Computed values

Calculations on In1 N4 Ta3 (space group Pm$\bar{3}$m) with r2SCAN yield a net magnetization of 0.00 μ_B/atom.
With PBEsol, we obtain for the (103) surface of SrPd2As2 (space group I4/mmm) a surface energy of 0.68 J/m2.
Calculations on BaRhCu2 (space group R3m) with r2SCAN yield a compression modulus of 68 GPa.
With r2SCAN, we obtain for Al1 Ga1 N2 (space group P3m1) a high-frequency dielectric constant ε$_{∞}$ (r2SCAN) of 4.77. Experimentally, Al0.5Ga0.5N (alloy, P63mc) has an electronic permittivity of 4.4 (film, in the basal plane, infrared ellipsometry).
With r2SCAN, we obtain for Cu4 Y1 Zn8 (space group I4/mmm) a net magnetization of 0.00 μ_B/atom.
Calculations on luzonite-type InGa$_{3}$P$_{4}$ with a fit to the RPA's screening (on r2SCAN's bands) yield a screening wave vector of 1.22 Å⁻¹.
With r2SCAN+rVV10, we obtain for Co1 In1 La4 (space group C2/m) a ΔE$_{f}$ of -0.26 eV per atom.
With r2SCAN+rVV10, we obtain for chalcostibite CuSbS$_{2}$ (space group Pnma) a shear modulus of elasticity of 31 GPa and a modulus of elasticity of 78 GPa.
With r2SCAN, we obtain for Ga1 In3 Sr1 (space group I4mm) a crystal density of 6.20 g/cc, a decomposition energy (negative if stable) of 8 meV per atom, a cohesive energy E$_{c}$ of 2.78 eV per atom and a DOS at the Fermi level of 0.19 per eV per atom.
With HSE06, we obtain for K2 Te3 (space group Cmc2$_{1}$) a theoretical smallest direct gap of 1.12 eV.
With r2SCAN+rVV10, we obtain for Au2 Sn1 Sr2 (space group P4/mbm) a crystal density of 8.45 g/cc, a decomposition energy (negative if stable) of 66 meV per atom, a cohesive energy E$_{c}$ of 3.74 eV per atom and a DOS at the Fermi level of 0.38 per eV per atom.
Calculations on X2-Sc$_{2}$SiO$_{5}$ with HSE06 yield a lattice thermal conductivity κ$_{a}$ at 300 K (Boltzmann transport, HSE06 hybrid functional) of 3.49 W/(m·K), a κ$_{lat}$ along the b axis at 300 K from the phonon Boltzmann equation in HSE06 of 2.85 W/(m·K), a HSE06 lattice thermal conductivity κ$_{lat}$ in the c direction at 300 K from the phonon Boltzmann equation of 3.08 W/(m·K), a phonon mean free path at 50% cumulative lattice thermal conductivity at 300 K (BTE, HSE06) of 17.0 nm, a mean phonon thermal conductivity κ$_{ph}$ at 300 K for isotopically pure material (Boltzmann transport, HSE06) of 3.09 W/(m·K) and a four-phonon scattering rate normalized to the total rate for heat-carrying phonons at 300 K (BTE at the HSE06 level) of 12.8 %. As measured, it has a thermal conductivity of 7.5 W/(m K) (monoclinic C2/c, single crystal, 303 K, undoped) and a thermal conductivity of 2.41 W/(m K) (polycrystal, 295 K, hot disk).
With r2SCAN+rVV10, we obtain for Br1 Se4 Sn4 (space group I4/m) a lowest of the three principal plasma energies of 1.66 eV, an intermediate principal plasma energy normalized to the largest of 0.35, a total solar absorptance of a smooth, flat surface of 56 %, a visible light transmission (VLT) at 10 nm film thickness of 22 %, a plasmonic FOM (−Re ε/Im ε) at 633 nm of 0.00 and a reflectivity R(λ = 633 nm) of 48 %.
Calculations on Mg1 Mn2 O6 Sn1 (space group R3) with r2SCAN, with HSE06's ε∞ yield a low-frequency dielectric constant of 16.7.
Calculations on In2 N1 Ti3 (space group P4$_{1}$32) with r2SCAN yield a shear modulus of elasticity of 84 GPa and a modulus of elasticity of 212 GPa.
With r2SCAN+rVV10, we obtain for Ga1 Pr3 Te2 (space group Fddd) a compression modulus of 58 GPa.
Calculations on Hf1 N4 Zr2 (space group Cmcm) with HSE06 yield a theoretical E$_{gap}$ of 0.75 eV.
Calculations on Hf2ZrPb (space group Cmcm) with r2SCAN, with independent particles yield a film extinction coefficient at 193 nm of 2.59, a refractive index n of the film at 193 nm of 1.59 and a film thickness required to reach an optical density of 3 at 193 nm of 42 nm.
Calculations on Ca2 Ge3 Pd1 (space group P6/mmm) with r2SCAN yield a net magnetization of 0.00 μ_B/atom.
With r2SCAN+rVV10, we obtain for Cd1 Nd2 O2 Se2 (space group P4$_{2}$/nmc) a crystal density of 6.61 g/cc and a decomposition energy (negative if stable) of 7 meV per atom.
Calculations on Cu1 Np1 Te2 (space group P2$_{1}$/c) with the free ion's multiplets yield a free-ion μ$_{eff}$ of the f ion at 300 K of 2.9 Bohr magnetons.
With r2SCAN+rVV10, we obtain for O7 Sb3 Ta1 (space group P$\bar{1}$) a crystal density of 6.81 g/cc, a decomposition energy (negative if stable) of 105 meV per atom and a cohesive energy E$_{c}$ of 5.24 eV per atom.
Calculations on antiperovskite Ca3BiN (space group Pm-3m) with strained cells' levels (r2SCAN, without spin-orbit coupling) yield a deformation potential constant for holes of 2.3 eV.
With r2SCAN, we obtain for Ru1 Zn1 (space group P$\bar{6}$m2) a shear modulus of elasticity of 82 GPa and a modulus of elasticity of 215 GPa.
With PBEsol, we obtain for Ga1 Ti3 Zn2 (space group Cmmm) a net magnetization of 0.00 μ_B/atom.
With Boltzmann equation in the hybrid HSE06, we obtain for tetragonal BaWO$_{4}$ (temperature: 300) an orientationally averaged κ$_{ph}$ at T = 300 K from the BTE with HSE06 force constants of 2.12 W/(m·K), a phonon thermal conductivity κ$_{ph}$ in the direction where it is lowest, from the Boltzmann equation with HSE06 at 300 K of 1.94 W/(m·K), a ratio of largest to smallest principal lattice thermal conductivity at 300 K from the phonon Boltzmann equation at the HSE06 level of 1.14, an average fractional linewidth Γ/ω at T = 300 K from the HSE06 phonon BTE of 2.65 % and a HSE06 BTE fraction of phonon thermal conductivity arising from intermode tunneling at 300 K of 9.94 %. Experiment gives it a thermal conductivity of 3 W/(m K) (single crystal, 298 K).
Calculations on Ag5 Ca2 (space group Ibam) with revTPSS yield a net magnetization of 0.00 μ_B/atom.
Calculations on Al1 As2 K2 Li1 (space group Ibam) with r2SCAN+rVV10, Reuss's bound at 300 K yield a r2SCAN Reuss-averaged bulk modulus at 300 K of 27.0 GPa.
With r2SCAN+rVV10, we obtain for Cr1 Se3 Sn1 (space group R$\bar{3}$) a crystal density of 5.66 g/cc, a decomposition energy (negative if stable) of 109 meV per atom and a cohesive energy E$_{c}$ of 3.58 eV per atom.
With r2SCAN, we obtain for Ti3GeO8 (space group P2/m) (temperature: 300, grain: 20) a lattice thermal conductivity along the c axis at 300 K (BTE, r2SCAN) of 4.83 W/(m·K).
With r2SCAN, we obtain for the (10-11) surface of Fe10Al6B (space group P-31m) a work function of 4.19 eV.
With r2SCAN, we obtain for a (110)-oriented surface of B20 MnGe a surface energy of 0.87 J/m2.